DFT results

crystal; symmetry; system; functional; remark; result; experiment
ordered Ge₀.₅Si₀.₅O₂; I4₁md, no. 109; uniaxial strain ∥ [110]: +1%; evGW@r2SCAN; -; calculated E_gap 6.68 eV; -
CaCu₂SiTe₄; I-42m, no. 121; -; DFT-HSE06; doubtful: the cell is unstable against strain in DFT; K_0 42 GPa; -
chalcopyrite AlCuSe₂; I-42d, no. 122; -; DFT-r2SCAN; -; atomic volume 21.6 Å^3/atom; volume 21.54 Å³/atom (diffraction)
BiClSr₂; R-3m, no. 166; -; PET-OMat-S (machine-learned potential); -; lowest zone-center optical phonon frequency (negative if imaginary) 40.30 cm^-1; -
NbWRuC3; Amm2; -; DFT-PBEsol; -; K_0 357 GPa; -
CaCu₂P; I-4m2, no. 119; -; DFT-PBEsol; -; "ω_p ∥ c 4.289 eV; (ρλ)_avg over directions 15.95 10⁻¹⁶ Ω m²; bulk resistivity × MFP, basal plane 17.92 10⁻¹⁶ Ω m²; (ρλ)_c 13.07 10⁻¹⁶ Ω m²; Poisson's ratio from the Hill-averaged bulk and shear moduli 0.373"; -
Ni7Ag; Fm-3m; on the lattice of Pd7Ag; PBEsol+SOC; -; "maximum site-projected spin moment 0.763 Bohr magnetons; largest single-atom μ_orb (magnitude) 0.099 Bohr magnetons"; -
Cd₂K₂OSe₂; C2/m, no. 12; -; DFT (LDA); -; orientationally averaged effective hole mass (harmonic average) 0.473 m_0; -
Se₈SiV₄; F-43m, no. 216; -; PET-OMat-S (machine-learned potential); -; lowest zone-center optical phonon frequency (negative if imaginary) 79.41 cm^-1; -
Mg2Hg5Te7; R3m; -; PET-OMat-S (machine-learned potential); -; atomic volume 36.3 Å^3/atom; -
CdPb₂Sn₂Te₅; Imm2, no. 44; in the MgPb₂Sn₂Te₅ lattice; DFT-r2SCAN; -; density of electronic states g(E) within roughly 0.2 eV on either side of the Fermi level 0.055 states/eV per atom; -
Al₂MgTe₄; P-42m, no. 111; -; PET-OMat-S (machine-learned potential); -; atomic volume 33.2 Å^3/atom; -